## monoclinic Cs2PbZn2S4 (C2/m)
DFT-PBEsol results
volume per atom: 26.8 Å^3/atom

## Co2NiCu2Al5 (Cm)
SevenNet-l3i5 (machine-learned potential) results
lowest Γ-point phonon frequency excluding acoustic modes (imaginary reported as negative): 113.9 1/cm

## monoclinic K3BSb2 (C2/c), lattice parameters set to K3BAs2 values
DFT-r2SCAN results
directional harmonic mean hole mass ⟨1/mh*⟩⁻¹: 0.611 m_0

## tetragonal CoPt12Rh3 (P4/mmm)
PBEsol+DMFT results
calculated bandgap: 0.00 eV

## monoclinic Sc2GeSe4 (C2/m)
HLE16 results
remark: doubtful
conduction-band effective mass: 1.09 m_0

## trigonal Cd6STe5 (P3m1)
WC results
calculated bandgap: 0.27 eV

## CuSbF6 (P-3m1)
DFT-PBEsol results
volume per atom: 17.4 Å^3/atom

## cotunnite HfO2 (Pnma)
PBE0-1/3 results
calculated bandgap: 6.44 eV
observed: HfO2 (phase not stated): band gap = 6.0 eV (gate dielectric)

## orthorhombic ordered In0.8Ga0.2P0.6As0.4 (Imm2)
DFT-PBEsol results
median of the optical transition energies: 3.618 eV

## CuAuNiSn2 (P3m1)
AM05 results
ΔEf: -0.09 eV per atom

## tetragonal NaAlSi (P4/nmm), under biaxial strain of +1% in the (001) plane
PET-OMat-S (machine-learned potential) results
remark: without LO-TO splitting
highest optical phonon frequency at Γ: 369 1/cm

## 1T-PtSe2, +5.4% shear deformation between [1-100] and [11-20]
OFR2 results
density of states within about 0.2 eV of the Fermi energy: 0.191 states/eV per atom
mean carrier speed at the Fermi energy: 3.597 10⁵ m/s

## Pt7Pb (Fm-3m)
SCAN results
volume per atom: 15.7 Å^3/atom

## Ba3SrGe2O8 (Amm2)
PET-OMat-S (machine-learned potential) results
volume per atom: 15.1 Å^3/atom

## Bi4As2S3 (P-3m1)
DFT (LDA) results
remark: doubtful: the gap is so narrow that the bands may be inverted
conduction-band effective mass: 0.08 m_0

## orthorhombic Hf2Pt3Ni3 (Pmmm)
MACE-MPA-0 (machine-learned potential) results
remark: without LO-TO splitting
highest optical phonon frequency at Γ: 198 1/cm

## cubic PoCl2 (Fm-3m)
PBEsol+SOC results
relative total energy (P4/mmm phase taken as zero): -34.09 meV per atom

## rhombohedral InGa6Sb7 (R3m)
PET-OMat-S (machine-learned potential) results
lowest Γ-point phonon frequency excluding acoustic modes (imaginary reported as negative): 24.19 1/cm

## cubic SrNiYTaO6 (F-43m)
DFT-HSE06 results
calculated bandgap: 3.64 eV

## orthorhombic Sc2IrAgAl4 (Amm2), (010)-plane biaxial strain: -1.5%, cell clamped out of plane
DFT-r2SCAN results
calculated bandgap: 0.00 eV

## orthorhombic CdSnSSe (Pmm2)
OFR2 results
calculated bandgap: 0.00 eV

## monoclinic HfZrVN2 (Cm), lattice parameters set to HfZrTiN2 values
PBEsol+DMFT results
maximum long-time d-shell magnetic moment in the paramagnetic phase: 0.296 Bohr magnetons
largest unscreened (instantaneous) d-shell local moment: 1.836 Bohr magnetons
effective mass enhancement: 1.248

## rhombohedral CsErS2 (R-3m)
MACE-MPA-0 (machine-learned potential) results
ΔEf: -1.84 eV per atom

## rhombohedral AgBC4PN3 (R3m), [11-20] axis strained uniaxially by -1.2%
r2SCAN+D3(BJ) results
remark: doubtful
directional harmonic mean hole mass ⟨1/mh*⟩⁻¹: 2.217 m_0

## monoclinic PdNiGe2 (P21/m), [001] axis strained uniaxially by -2.4%
DFT-r2SCAN results
cell length a: 5.577 Å
lattice parameter b: 3.556 Å
unit cell dimension c: 5.905 Å
theoretical density: 8.802 g/cm3
average nearest-neighbor distance: 2.388 Å
shortest Pd–neighbor distance in the first coordination shell: 2.497 Å

## monoclinic ZrSe3 (P21/m), under biaxial strain of +2% in the (001) plane
rev-vdW-DF2 results
volume per atom: 24.6 Å^3/atom
observed: unstrained ZrSe3 (P21/m): volume = 23.74 Å³/atom (diffraction)

## rhombohedral LiLu2FeO6 (R-3), parallel spins
DFT-HSE06 results
calculated bandgap: 2.44 eV

## monoclinic HfCrNb2C4 (C2/m), AFM stacking of FM (010) layers
DFT-r2SCAN results
density of states within about 0.4 eV of the Fermi energy: 0.285 states/eV per atom
largest local spin magnetic moment μ_spin: 2.399 Bohr magnetons

## orthorhombic TiAl2 (Cmmm), +4.5% shear deformation between [001] and [010]
PBEsol+DMFT results
maximum long-time d-shell magnetic moment in the paramagnetic phase: 0.135 Bohr magnetons
largest unscreened (instantaneous) d-shell local moment: 1.649 Bohr magnetons
effective mass enhancement: 1.155

## GeSi5 (P-3m1)
DFT-r2SCAN results
volume per atom: 20.5 Å^3/atom

## trigonal CaTiN2O8 (P-3)
DFT-r2SCAN results
directional harmonic mean hole mass ⟨1/mh*⟩⁻¹: 1.570 m_0
Hill shear modulus: 49.87 GPa
E_Hill: 123.6 GPa
single-crystal elastic constant C11: 173.4 GPa
single-crystal elastic constant C12: 27.93 GPa

## cubic CoRu2Sb (Fm-3m)
DFT-r2SCAN results
volume per atom: 14.4 Å^3/atom